CuAu-ordered AlGaAs<sub>2</sub> (space group P-4m2, No. 115), (110) in-plane biaxial strain of +3%
functional: HSE06
theoretical smallest direct gap: 1.278 eV

VTaO<sub>4</sub> (space group Cmc2<sub>1</sub>, No. 36), pressure: 5 GPa
functional: GGA-PBEsol
largest spin moment on one atom: 1.814 μB

lead(II) oxide, ultrathin sheet, biaxially strained in plane by +1%
functional: r²SCAN
remark: without LO-TO splitting
highest zone-center phonon: 507 cm-1

TiVC (space group P3m1, No. 156)
functional: GGA-PBEsol
remark: doubtful: it includes the strain energy of another functional's geometry
formation energy: -0.56 eV/atom

Cs<sub>2</sub>AuInCl<sub>6</sub> (space group Pmn2<sub>1</sub>, No. 31), pressure: 4 GPa
functional: GGA-PBE
volume: 27.1 Å³/atom

Zn<sub>2</sub>GeSiN<sub>4</sub> (space group P2<sub>1</sub>, No. 4), (001) in-plane biaxial strain of +1%
functional: GGA-PBEsol
theoretical band gap: 2.71 eV

Pb2ZrTiO6 (space group Pmm2), +1.6% biaxial strain in the (001) plane
functional: GGA-PBEsol
energy relative to the unstrained cell: 4.018 meV/atom
mean in-plane stress, positive in tension: 3.215 GPa

Fe<sub>3</sub>Co<sub>3</sub>Pd<sub>2</sub>Ni<sub>4</sub> (space group Cm, No. 8), uniaxially strained by +3.6% along [100]
functional: GGA-PBEsol
longest distance from Ni to its first shell of neighbours: 2.651 Å
mean transverse strain: -1.044 %

rock-salt niobium nitride
functional: r²SCAN
volume: 10.7 Å³/atom
observed: volume 10.50 Å³/atom (diffraction)

NaScN<sub>2</sub>I<sub>2</sub> (space group P4/mbm, No. 127)
functional: optB88-vdW
volume: 29.5 Å³/atom

MnS (space group R-3m), on the lattice of MnSe
functional: PBEsol+U
largest spin moment on one atom: 4.564 μB
observed: unstrained MnS (α, Fm-3m): ordered moment 5 μB (for Mn, low temperature, neutron diffraction)

CsRbMnO3 (space group Cmce)
functional: PBE+U
magnetic moment: 0.50 μB/atom

In<sub>2</sub>Ga<sub>3</sub>AlN<sub>6</sub> (space group Cm, No. 8), (100) in-plane biaxial strain of -1.2%
functional: HSE06@PBE
theoretical band gap: 2.08 eV

beta-gallium oxide
functional: PW91
theoretical smallest direct gap: 2.003 eV
observed: smallest direct gap 4.9 eV (β, ARPES)

GaAl2Sb2As (space group P3m1)
functional: r2SCANh
theoretical band gap: 0.39 eV

LiNbP<sub>3</sub>O<sub>10</sub>H (space group C2, No. 5)
functional: r²SCAN
remark: doubtful: it includes the strain energy of another functional's geometry
formation energy: -2.10 eV/atom